DFT results

Crystal & Symmetry & Functional & Remark & Energy of formation [eV per atom] & measured \\
\hline
Zn4SeS3 & P-43m & LAK & doubtful: it includes the strain energy of another functional's geometry & -1.0 & - \\
Pt$_{2}$HgTe$_{3}$ & P$\bar{3}$m1 & optB88-vdW & - & -0.3 & - \\
Pb$_{3}$ZrHf$_{2}$O$_{9}$ & Amm2 & r2SCAN & - & -2.8 & - \\
ilmenite-type LiNbO3 & R-3 & PBEsol & - & -2.7 & LiNbO3 (R3c): formation enthalpy -1338 kJ/mol, or -2.774 eV/atom \\
Y$_{2}$InGa$_{3}$N$_{6}$ & P31m & PET-OMAD-S (machine-learned potential) & - & -0.7 & - \\
titanium dioxide(B) & - & MACE-MPA-0 (machine-learned potential) & - & -3.2 & TiO2 (phase not stated): formation enthalpy -918 kJ/mol (298 K) \\
OsGa$_{3}$ & P4$_{2}$/mnm & PBEsol & - & -0.3 & formation enthalpy -110 kJ/mol (298 K, direct synthesis calorimetry) \\
CuAl$_{5}$O$_{8}$ & Pmna & MACE-MPA-0 (machine-learned potential) & - & -2.7 & - \\
LuScY2O6 & Cm & PBEsol & - & -3.5 & - \\
MgZnSi$_{2}$N$_{4}$ & Pc & PBEsol & - & -1.1 & - \\
SnPbSi$_{6}$C$_{4}$Ge$_{4}$ & Pm & RPBE & doubtful: it includes the strain energy of another functional's geometry & 0.5 & - \\
WMoN2 & P3m1 & PET-OMAD-S (machine-learned potential) & - & -0.3 & - \\